[DFT (PBEsol)] Re [Fm-3m] (remark: doubtful): stiffness matrix element C44 = 237.7 GPa
[DFT (PBEsol)] fluorite-type SrCl2: lattice constant a = 6.905 Å, crystal density = 3.197 g/cm³, avg. NN distance r_NN = 2.990 Å [measured: a = 6.977 Å (diffraction), density = 3.052 g/cm³ (cubic, 298 K)]
[MACE-MPA-0 (machine-learned potential)] ScV [Pm-3m] (remark: not the ground state): E_f = 0.35 eV/atom
[PET-OMAD-S (machine-learned potential)] rock-salt RbBr: atomic volume = 40.1 Å³/atom [measured: volume = 40.65 Å³/atom (diffraction)]
[DFT (PBEsol)] TiCuAl2 [P4/mmm]: min. optical phonon freq. at Γ (imag. as negative) = 156.7 cm⁻¹, phonon contribution to the basal-plane electrical resistivity at 300 K = 16.72 micro-ohm cm, ρ_c (phonon-limited, 300 K) = 25.75 micro-ohm cm, λ_e-ph = 0.374, 300 K electron mean free path = 6.487 nm
[rev-vdW-DF2] AlBN2 [Cm], ε_biax = +0.5% in the (001) plane: compression modulus = 208 GPa
[r2SCAN meta-GGA] HfSiC2 [P-4m2], +0.75% biaxial strain in the (001) plane: (001) out-of-plane strain = -0.664 %
[DFT-LDA] KBr [Pm-3m]: calculated minimum direct band gap = 4.500 eV [measured: KBr (Fm-3m): band gap = 7.4 eV]